Crystal  Symmetry  System  Functional  Remark  Result  experiment
LiGaGe-type LiBeSb  -  -  HSE06+D3  -  total magnetic moment per atom 0.00 μ_B/atom  -
Ba4SnSb  I4mm  -  r²SCAN  -  modulus of rigidity 14 GPa; elastic modulus 35 GPa  -
HfNiGe  Pnma  -  r²SCAN  -  compression modulus 172 GPa  -
In2TeS4  I4/m  -  HSE  -  n-type Fermi surface complexity factor Nv*K* from HSE06 3.9; smallest principal electron effective mass (HSE06) 0.32 m₀; maximum eigenvalue of the electron effective mass tensor at the HSE06 level 0.34 m₀; smallest HSE06 direct gap between the first and second conduction bands near the band edge 0.93 eV; assured Nv*K* for electrons (HSE06) 3.9; assured conduction-band density of states effective mass at the HSE06 level 0.82 m₀  -
zinc indium telluride  I-4  -  DD-RSH-CAM with spin-orbit coupling  -  theoretical energy gap 1.65 eV  band gap = 1.4 eV (roughly, a direct gap, at an unstated temperature, by optical absorption)
Sr3Al2As4  C2/c  -  r²SCAN  -  lattice thermal conductivity along the most conductive direction at 300 K (BTE, r2SCAN) 1.94 W/m·K  -
olivine-type magnesium thioaluminate  -  -  HSE  -  theoretical energy gap 4.05 eV  band gap = 4.14 eV (single crystal, 300 K, optical energy gap)
Ba2CuGeSi2  Pmm2  -  r²SCAN+rVV10  -  mass per unit volume 5.11 g cm⁻³; energy above the convex hull of competing phases 42 meV/atom; cohesive energy per atom 4.22 eV/atom; D(EF) 0.42 per eV per atom  -
fcc yttrium  Fm-3m  -  r²SCAN, from the Fermi surface  -  average unscreened plasma frequency 4.14 eV  -
RhSbS  P2_13  -  HSE06+D3  -  theoretical energy gap 1.59 eV  -
ZrOTe  P4/nmm  -  Boltzmann equation in r²SCAN+rVV10  -  relative coherence contribution to the lattice thermal conductivity at 300 K (BTE, r2SCAN) 1.00 %; κL anisotropy (max/min) at 300 K from the r²SCAN phonon BTE 6.50; smallest principal value of the lattice thermal conductivity tensor at 300 K from the Boltzmann transport equation with r²SCAN 2.09 W/m·K; mean phonon Γ/ω at 300 K (r2SCAN BTE) 1.70 %  -
ZnCo3Fe8O16  P-4m2  temperature: 300  Boltzmann equation in PET-OMat, on a structure that the potential relaxed and DFT didn't  -  mode-averaged relative phonon linewidth ⟨Γ/ω⟩ (MLFF + BTE, 300 K) 1.61 %; proportion of lattice thermal conductivity due to interband phonon tunnelling at 300 K (Boltzmann transport, machine-learned interatomic potential) 3.84 %; MLIP-BTE ratio of four-phonon to total scattering for heat-conducting modes at T = 300 K 3.9 %; cutoff MFP giving half of the total lattice thermal conductivity at 300 K by the BTE with a machine-learned force field 139.8 nm  -
beta-diniobium nitride(20-21) surface  -  -  r²SCAN  -  specific surface energy 2.75 J/m²  -
ZnNi2O4  I4_1/a  -  r²SCAN+U  -  modulus of rigidity 69 GPa; elastic modulus 185 GPa  -
NiRh2Zn3  P4/mmm  -  phonons alone in r²SCAN, at 300 K  -  r2SCAN electron mean free path at 300 K 19.5 nm  -
ZnTiNb2O8  P2  -  r²SCAN  -  mass per unit volume 5.36 g cm⁻³; energy above the convex hull of competing phases 15 meV/atom; cohesive energy per atom 6.28 eV/atom  -
TiNi4P2  P42/mnm  -  r²SCAN, harmonic  -  maximum phonon energy ħω_max (r²SCAN) 438 cm^-1; min. cell-doubling phonon freq. (r2SCAN, imaginary as negative) 78 cm^-1; high-to-low edge ratio of the lowest-lying vibrational band gap at the r2SCAN level (1 if no gap opens) 1.14; volumetric heat capacity at 298 K in the harmonic approximation (r2SCAN) 3.174 MJ/(m³·K)  -
In4SbAs3  P-43m  -  r²SCAN+rVV10  -  total magnetic moment per atom 0.00 μ_B/atom  -
zinc-blende boron phosphide(3 1 1) surface  F-43m  -  r²SCAN  may be polar  specific surface energy 2.20 J/m²  -
SrZn2BeO4  I-42m  temperature: 300, grain: 20  Boltzmann equation in PBEsol  -  mean κL at 300 K (BTE, PBEsol) 6.65 W/m·K; smallest eigenvalue of κ_lat (PBEsol, phonon BTE, T = 300 K) 4.68 W/m·K; ratio of κph in the most conductive direction to that in the least conductive (300 K, Boltzmann equation, PBEsol) 1.63; average phonon linewidth-to-frequency ratio at 300 K from the Boltzmann transport equation with PBEsol 2.05 %; ratio of off-diagonal to total phonon thermal conductivity at 300 K in a PBEsol BTE calculation 4.99 %; average lattice thermal conductivity for a grain size of 20 nm at 300 K (BTE, PBEsol) 3.11 W/m·K  -
Rb2AgLuF6  I4/m  -  a fit to the RPA's screening (on r²SCAN's bands)  -  range-separation parameter μ 1.39 Å⁻¹  -
Sc2SbO  Pmmn  -  linear response in r²SCAN  -  electron-phonon coupling strength 0.38  -
CdAlSbTe  R3m  -  HSE06+D3  -  electronic dielectric constant 8.49; frequency of the lowest-lying optic mode at the zone centre 36 cm^-1; wavenumber of the highest vibrational mode at the Brillouin zone center with TO–LO splitting 338 cm^-1  -
YScZn  P4/nmm  -  r²SCAN+rVV10  -  ratio of the second-largest to the largest principal plasma energy 1; solar absorptivity of a planar surface 44 %; visible light transmittance of a film 10 nm thick 33 %; −Re(ε)/Im(ε) at a wavelength of 633 nm 0.23; optical reflectivity at a wavelength of 633 nm 54 %; variation of reflectance R with polarisation at 633 nm 4 points  -
Sr4TiN4(1 0 -1) surface  P-1  -  r²SCAN+rVV10  -  ionization potential 2.03 eV  -
Sc3SiTe2  C2/m  -  r²SCAN, with independent particles  -  film k at 365 nm 1.72; index of refraction of the film at 365 nm 2.77  -
Pb(C3H2O2N3)Br·H2O  Pna21  -  HSE  -  total magnetic moment per atom 0.00 μ_B/atom  -
LaZnGeH  P3m1  -  r²SCAN+rVV10  -  total magnetic moment per atom 0.00 μ_B/atom  -
CsNaZnTe2  C2/c  -  r²SCAN+rVV10  -  total magnetic moment per atom 0.00 μ_B/atom  -
MgTi4Co5  P4/mmm  -  r²SCAN  -  modulus of rigidity 86 GPa; elastic modulus 212 GPa  -
spinel cobalt chromite  -  temperature: 300  HSE  -  four-phonon scattering fraction for heat-carrying phonons at 300 K (BTE, HSE06) 3.1 %; mean free path above which phonons carry half of the heat at 300 K (Boltzmann transport, HSE06) 210.2 nm  -
MnFeCo2  P4/mmm  -  r²SCAN+DMFT at 600 K with a fixed double counting  -  light transmittance τv (metal film, thickness 10 nm, DMFT) 18 %; band gap in the paramagnetic state (DMFT optics) 0.0 eV; DMFT optical conductivity integrated up to 0.5 eV, normalized to the band-structure value 47 %; DMFT-calculated linear absorption coefficient for 5000 nm light 31.9 per μm; R(5000 nm) from DMFT 85 %; share of incident solar energy absorbed by a flat surface in DMFT 29.8 %  -